Simulation summary

Nb2Cs3AsSe11 (space group Cc)
functional: PBE+D3
average volume per atom: 30.8 Å3/atom
experiment: volume = 31.08 Å³/atom (diffraction)

defect chalcopyrite Ga2CdS4 (space group I-4), using the r²SCAN-relaxed structure
functional: B3LYP
calculated smallest direct gap: 3.56 eV
experiment: smallest direct gap = 3.25 eV (thiogallate, 300 K, forbidden transition, optical)

CuLa3O2S3 (space group Pnma)
functional: MS2
unit-cell edge length a: 13.991 Å
unit-cell edge length b: 3.917 Å
lattice parameter c: 12.446 Å
experiment: a = 14.032, b = 3.934, c = 12.521 Å (diffraction, on the paper's own axes)

FeGe2 (space group I4/mcm)
functional: HSE06+D3
average volume per atom: 14.1 Å3/atom

B2 GaRu
functional: AM05
average volume per atom: 13.3 Å3/atom
experiment: volume = 13.64 Å³/atom (diffraction)

rhombohedral Sb (space group R-3m)
functional: SCAN
average volume per atom: 29.6 Å3/atom
experiment: volume = 30.20 Å³/atom (diffraction)

fersmite (Nb2CaO6)
functional: PBE0
unit-cell edge length a: 14.983 Å
unit-cell edge length b: 5.824 Å
lattice parameter c: 5.199 Å
experiment: a = 14.981, b = 5.749, c = 5.224 Å (powder, X-ray diffraction, on the paper's own axes)

cementite (Fe3C) (space group Pnma)
functional: r²SCAN+rVV10
atomization energy per atom: 5.48 eV/atom

vacancy-ordered double perovskite Cs2TeBr6
functional: vdW-DF2
ΔEf: -1.16 eV/atom

K4Nb6O17 (space group Pna21)
functional: PBE+D3
average volume per atom: 15.6 Å3/atom
experiment: volume = 15.55 Å³/atom (diffraction)

Pb5Ge3O11 (space group P3)
functional: LDA
average volume per atom: 16.2 Å3/atom
experiment: volume = 16.95 Å³/atom (298 K, diffraction)

VRu2Ge (space group Fm-3m)
functional: r²SCAN+D4
V spin magnetic moment ms: 1.04 μ_B

delafossite FeCuO2
functional: B3LYP
unit-cell edge length a: 3.081 Å
lattice parameter c: 17.203 Å
experiment: a = 3.02, c = 17.1 Å (delafossite, X-ray diffraction)

kyawthuite (BiSbO4) (space group C2/c)
functional: r²SCAN+D4
ε(0): 20.1
experiment: static permittivity = 20.1 (powder, dielectric measurement at 1 MHz)

La3LuSe6 (space group Pnnm)
functional: optB88-vdW
calculated smallest direct gap: 0.49 eV
experiment: band gap = 1.26 eV (powder, diffuse reflectance)

2H-WSe2
functional: vdW-DF-cx
average volume per atom: 20.2 Å3/atom
experiment: volume = 20.15 Å³/atom (diffraction)